Computed values

YHf2Zr in Pmm2, No. 25 (uniaxially strained by +2.4% along [001]) was studied in r²SCAN, where its atomic volume equals 25.0 Å³/atom.
RuCoSi4 in P4/mmm, No. 123 (at 4 gigapascals) was studied in PBE, where its atomic volume equals 13.6 Å³/atom.
La4Bi2O3 in P-6m2, No. 187 was studied in SevenNet-0 (machine-learned potential), where its atomic volume equals 26.6 Å³/atom.
Ge5Si3 in P3m1, No. 156 was studied in PBE, where its atomic volume equals 22.5 Å³/atom.
Within r²SCAN, Ga3N2P in P3m1 (-1.2% biaxial strain in the (0001) plane) is found to have an atomic volume of 13.8 Å³/atom.
TiRuO4 in P2_1/c, No. 14 (at 5 gigapascals) was studied in PBEsol, where its atomic volume equals 9.3 Å³/atom.
Within CHGNet 0.3.0+D3(BJ) (machine-learned potential), BiSbTe3 in R3m, No. 160 (-0.75% (0001) biaxial strain) is found to have an atomic volume of 32.4 Å³/atom.
double perovskite strontium copper tungstate was studied in LAK, where its atomic volume equals 12.8 Å³/atom. As measured, it has a volume of 12.32 Å³/atom (diffraction).
Within PET-OMAD-S+D3(BJ) (machine-learned potential), WMo3S8 in Pmm2 (+1% biaxial strain in the (010) plane) is found to have an atomic volume of 16.6 Å³/atom.
Within rev-vdW-DF2, W4STe7 in Pm, No. 6 is found to have an atomic volume of 24.6 Å³/atom.
Within WC, PdAg2ZnAl4 in Amm2, No. 38 (+0.8% (010) biaxial strain) is found to have an atomic volume of 15.8 Å³/atom.
Within Stillinger-Weber (force field), CdHg2S3 in Cm, No. 8 (-2% (100) biaxial strain) is found to have an atomic volume of 24.4 Å³/atom.